Formula & Symmetry & Case & observed & Theory & Remark & Result \\
\hline
VPd$_3$ & Pm-3m & -1% equibiaxial strain in (001) & - & r2SCAN-L & - & electronic density of states near the Fermi level (within about 0.2 eV) 0.973 states/eV per atom; electron spin polarization in an energy window around E$_F$ 75.97 %; highest spin magnetic moment among all atomic sites 1.523 μB; E$_{strained}$ − E$_{unstrained}$ 1.791 meV per atom; mean in-plane stress (negative in compression) -2.314 GPa \\
Ni$_4$Cu$_3$ & I4/mmm & - & - & EAM (force field) & - & B$_0$ 166 GPa \\
Mg$_3$Al$_2$P$_4$ & C2/c & - & - & DFT-PBEsol & without LO-TO splitting & highest Γ-point phonon frequency 438 1/cm \\
Nb5B6 & Cmmm & - & - & DFT-r2SCAN & - & average volume per atom 11 Å³/atom \\
CuAu-type InGaAs$_2$ & - & - & Ga0.5In0.5As (alloy, F-43m): band gap 0.72 eV (polycrystal, 300 K, direct, n = 5e16 to 2.5e18 cm-3, photoconductivity) & GW (G₀W₀@HSE06) & - & theoretical VBM–CBM gap 0.9 eV \\
CrOF$_2$ & C2/c & - & - & DFT-HSE06 & - & net spin moment 0.5 μB per atom \\
Zr$_2$VS$_4$Te$_2$ & Cm & - & - & HSE06+D3(BJ) & - & highest spin magnetic moment among all atomic sites 1.807 μB \\
Th$_4$N$_2$As$_2$SO & C222 & - & - & DFT-r2SCAN & - & effective mass of electrons 0.54 m_0 \\
PbZrSi$_2$O$_7$ & C2 & - & - & DD-r2SCANH & - & theoretical VBM–CBM gap 5.9 eV \\
Ba2IrO4 & I4/mmm & - & - & WC & - & electronic density of states near the Fermi level (within about 0.2 eV) 0.544 states/eV per atom \\
Mg3Cu2Pb2P4 & P-3m1 & - & - & DFT-HSE06 & doubtful: it includes the strain energy of another functional's geometry & ΔE$_f$ -0.3 eV per atom \\
Ru3Al2Si & Cmmm & +4.5% biaxial strain in the (100) plane, other dimensions held & - & DFT-r2SCAN & - & electronic density of states near the Fermi level (within about 0.2 eV) 0.619 states/eV per atom; E$_{strained}$ − E$_{unstrained}$ 81.23 meV per atom; mean in-plane stress (negative in compression) 20.20 GPa \\
MgCdCo$_2$Te$_4$ & I-4m2 & - & - & DFT-PBEsol & - & net spin moment 0.1 μB per atom \\
CuGaSi$_2$O$_6$ & R3 & +1% equibiaxial strain in (0001) & - & TASK & - & effective mass of electrons 0.41 m_0 \\
HfSnS4 & C2/m & - & - & DFT (LDA) & - & electronic density of states near the Fermi level (within about 0.2 eV) 0.102 states/eV per atom \\
GeBr$_4$ & I-42m & at 4.5 GPa & - & r2SCAN+D3(BJ) & - & effective mass of electrons 0.70 m_0 \\
Cu$_2$FeAlO$_4$ & P-31m & - & - & DFT-PBEsol & doubtful & ΔE vs. P-3m1 order 6.445 meV per atom \\
Fe$_2$Co$_3$Ga & Cmmm & - & - & DFT-PBEsol & - & ΔE$_f$ -0.1 eV per atom \\
tetragonal perovskite SnTiO$_3$ & - & - & SnTiO3 (R-3): band gap 1.82 eV (powder, diffuse reflectance) & PBE0 & - & theoretical VBM–CBM gap 2.7 eV \\
ScTi$_2$FeO$_6$ & R3 & - & - & DFT-r2SCAN & - & ΔE$_f$ -3.0 eV per atom \\
SiC & P3m1 & - & SiC (moissanite (hexagonal), P63mc): density 3.2 g/cm³ & DFT-PBEsol & - & length of lattice vector a 3.079 Å; lattice parameter c 12.59 Å; volumetric mass density 3.221 g/cm³; avg. NN distance r$_{NN}$ 1.885 Å; minimum distance from Si to its nearest neighbors 1.884 Å; distance from Si to its farthest first-shell neighbor 1.894 Å \\
Be$_2$Cd$_3$SSe$_4$ & I-4m2 & +3% (001) biaxial strain, out-of-plane dimension fixed & - & mBJ & - & direction-averaged hole mass m$_h$ (harmonic mean) 0.521 m_0 \\
CuC$_4$N$_6$ & P4$_2$/mnm & - & - & PET-OMat-S+D3(BJ) (machine-learned potential) & - & ΔE$_f$ 0.3 eV per atom \\
TiMnCo6 & P4/mmm & - & - & DFT-PBEsol & - & electronic density of states near the Fermi level (within about 0.2 eV) 1.198 states/eV per atom; electron spin polarization in an energy window around E$_F$ 24.76 %; highest spin magnetic moment among all atomic sites 1.602 μB \\
KNbSe3 & Pm-3m & - & - & SCAN & - & average volume per atom 26 Å³/atom \\
Ta$_2$CrCo & P4/mmm & - & - & PET-OMat-S (machine-learned potential) & - & c$_{44}$ 60.54 GPa; Poisson's ratio from the Hill-averaged bulk and shear moduli 0.346; v$_L$ (polycrystal) 4.773 km s⁻¹; isotropic aggregate V$_S$ 2.316 km s⁻¹; Debye temperature from elastic constants 317.4 K \\
Zr4AlIn & Pmmn & - & - & DFT-PBEsol & - & average volume per atom 21 Å³/atom \\
MnFePtCo & Imm2 & - & - & MACE-MPA-0 (machine-learned potential) & - & Debye temperature from elastic constants 379.8 K \\
UPd2Si2 & I4/mmm & - & ordered moment 2 μB (ThCr2Si2 type, for U) & PBEsol+SOC & - & electronic density of states near the Fermi level (within about 0.4 eV) 1.373 states/eV per atom; highest spin magnetic moment among all atomic sites 1.607 μB; largest orbital moment magnitude on any atom 2.318 μB \\
InGa$_3$AsSb$_3$ & Amm2 & - & - & DFT-r2SCAN & doubtful: two programs disagree under PBEsol & average volume per atom 29 Å³/atom \\
β-PbO & Pbcm & - & - & HSE06+BSE & - & median of the energy distribution of optical transitions 4.593 eV \\
Zr$_2$CrAg & P4/mmm & -2% equibiaxial strain in (001) & - & SevenNet-l3i5 (machine-learned potential) & - & E$_{strained}$ − E$_{unstrained}$ 4.402 meV per atom; mean in-plane stress (negative in compression) -1.850 GPa \\